formula, space group, method, cell volume per atom [A^3/atom], measured
CdTiO3, Pnma, DFT (LDA), 10.6, CdTiO3 (Pna21): volume 11.03 Å³/atom (diffraction)